Calculated properties

Q: What does r²SCAN give for In<sub>3</sub>Al<sub>2</sub>P<sub>2</sub>As<sub>3</sub> (Cm)?
A: The a is 7.169 angstrom, the lattice constant b is 4.139 angstrom and the unit cell dimension c is 17.05 angstrom.

Task: estimate the PBE+D3(BJ) result for WSeTe (P63mc).
Answer: a 3.382 angstrom, unit cell dimension c 13.21 angstrom, mass density 9.912 g/cm^3, avg. NN distance r<sub>NN</sub> 2.601 angstrom and mean layer spacing 6.605 angstrom

When HfSiO4 (tetragonal, I41/amd) is measured, the density is 7 g/cm³ (298 K).
Q: What does GGA-PBEsol give for hafnium silicate (P2)?
A: The a is 5.853 angstrom, the lattice constant b is 5.578 angstrom, the unit cell dimension c is 8.675 angstrom, the mass density is 4.845 g/cm^3, the avg. NN distance r<sub>NN</sub> is 1.713 angstrom and the lattice parameter β (conventional cell) is 100.9 °.

Task: estimate the rVV10 result for an As atom occupying a Se lattice site (As<sub>Se</sub>) in WMo<sub>3</sub>Se<sub>2</sub>Te<sub>6</sub> (Imm2) (substituted fraction x = 1/4).
Answer: a 3.556 angstrom, lattice constant b 27.68 angstrom, unit cell dimension c 6.141 angstrom, average distance from the dopant site to its 3 nearest neighbors 2.578 angstrom and change in average atomic volume -0.790 %

Task: estimate the GGA-PBEsol result for MnFeNi (P3m1).
Answer: a 2.428 angstrom, unit cell dimension c 5.978 angstrom, mass density 9.220 g/cm^3, avg. NN distance r<sub>NN</sub> 2.368 angstrom and shortest interatomic distance d<sub>min</sub> 2.339 angstrom

Task: estimate the DFT-LDA result for a Ge atom occupying a Si lattice site (Ge<sub>Si</sub>) (site 1 of 2) in PtPdSi<sub>2</sub> (Pmn2<sub>1</sub>) (substituted fraction x = 1/16).
Answer: a 3.521 angstrom, lattice constant b 5.569 angstrom, unit cell dimension c 5.971 angstrom, average distance from the dopant site to its 8 nearest neighbors 2.625 angstrom and change in average atomic volume 0.533 %

Task: estimate the r²SCAN result for F substituting for O in calcite CaCO3 (R-3c) (1 in 24).
Answer: a 4.998 angstrom, unit cell dimension c 17.03 angstrom, average distance from the dopant atom to the nearest neighboring atom 1.528 angstrom and change in average atomic volume 0.323 %

Experimentally, TiSi (orthorhombic, Pnma) has a density of 4.32 g/cm³ (theoretical density).
Task: estimate the GGA-PBE result for titanium monosilicide (Cmmm).
Answer: a 3.656 angstrom, lattice constant b 4.192 angstrom, unit cell dimension c 3.810 angstrom, mass density 4.320 g/cm^3, avg. NN distance r<sub>NN</sub> 2.640 angstrom and shortest interatomic distance d<sub>min</sub> 2.640 angstrom

Task: estimate the GGA-PBEsol result for Ag substituting for Cu in Cu3Sn (P63/mmc) (1 in 18).
Answer: a 5.502 angstrom, unit cell dimension c 4.288 angstrom, average distance from the dopant site to its 12 nearest neighbors 2.748 angstrom and change in average atomic volume 1.909 %

Q: What does GGA-PBE give for P substituting for C (site 1 of 5) in SiC (P3m1) (1 in 20)?
A: The a is 3.130 angstrom, the unit cell dimension c is 12.80 angstrom, the average distance from the dopant site to its 4 nearest neighbors is 2.170 angstrom and the change in average atomic volume is 2.904 %.

When ZnO (Fm-3m) is measured, a = 4.28 Å (powder, energy-dispersive synchrotron X-ray diffraction) and the density is 6.91 g/cm³ (rock salt).
Task: estimate the GGA-PBEsol result for rock-salt ZnO (Fm-3m).
Answer: a 4.267 angstrom, mass density 6.956 g/cm^3, avg. NN distance r<sub>NN</sub> 2.134 angstrom and shortest interatomic distance d<sub>min</sub> 2.134 angstrom

When Ge (Ia-3) is measured, a = 6.932 Å (BC8, 298 K, metastable, recovered from high pressure, powder X-ray diffraction) and the density is 5846 kg/m³ (δ, cubic, metastable, decompressed from high pressure).
Task: estimate the r²SCAN result for germanium-IV.
Answer: a 6.966 angstrom, mass density 5.708 g/cm^3, avg. NN distance r<sub>NN</sub> 2.430 angstrom and minimum interatomic distance excluding H atoms 2.430 angstrom

Task: estimate the rev-vdW-DF2 result for a Bi atom occupying a Te lattice site (Bi<sub>Te</sub>) (next to 6 Ge) in Ge<sub>2</sub>SbAlTe<sub>5</sub> (P3m1) (substituted fraction x = 1/20).
Answer: a 4.182 angstrom, unit cell dimension c 16.85 angstrom, average distance from the dopant site to its 6 nearest neighbors 2.965 angstrom and change in average atomic volume -0.666 %

Q: What does GGA-PBEsol give for CuAl<sub>7</sub> (P2/m)?
A: The a is 4.791 angstrom, the lattice constant b is 2.854 angstrom and the unit cell dimension c is 9.187 angstrom.

Task: estimate the r²SCAN+D3(BJ) result for a Se atom occupying a Cl lattice site (Se<sub>Cl</sub>) in alpha-beryllium chloride (5% Se substitution).
Answer: a 5.120 angstrom, lattice constant b 9.799 angstrom, unit cell dimension c 5.211 angstrom, average distance from the dopant site to its 2 nearest neighbors 2.207 angstrom and change in average atomic volume 0.888 %

Q: What does GGA-PBEsol give for a sheet of SnPt2Se6?
A: The a is 3.738 angstrom, the lattice constant b is 19.31 angstrom, the avg. NN distance r<sub>NN</sub> is 2.519 angstrom, the geometric thickness (center to center of the outermost atoms) is 3.013 angstrom and the average distance between Pt and its 6 nearest neighbours is 2.502 angstrom.